Computed values

Formula  Symmetry  System  observed  Functional  Result
LuHgSn  F-43m, No. 216  -  -  optB88-vdW  E_form -0.31 eV/atom
antifluorite dimagnesium carbide  -  -2.4% uniaxial strain along [001]  -  r²SCAN+D4  average electron effective mass 0.27 mₑ
nickel disilicide  Fm-3m, No. 225  at 4 GPa  NiSi2 (Fm-3m) at ambient pressure: volume 13.17 Å³/atom (diffraction)  r2SCAN  average volume per atom 12.7 Å³ per atom
Pb2Hg2SeTe3  Cm, No. 8  -  -  PBE  E_form -0.26 eV/atom